DFT results

* CdMn2ZnSe4 (Pm), under biaxial strain of +3% in the (100) plane: GGA-PBE largest spin moment on one atom 4.127 μB, energy relative to the unstrained cell 12.09 meV/atom, mean in-plane stress, positive in tension 2.520 GPa
* Sr2MoCrO6 (P-1): r²SCAN largest spin moment on one atom 2.650 μB
* NiPS3 (C2/m): rev-vdW-DF2 largest spin moment on one atom 1.037 μB; vs lab value: ordered moment = 1.05 μB (monoclinic layered honeycomb, for Ni, quoted from earlier experiment)
* K4CuFeF8 (P4/mmm): r²SCAN largest spin moment on one atom 3.800 μB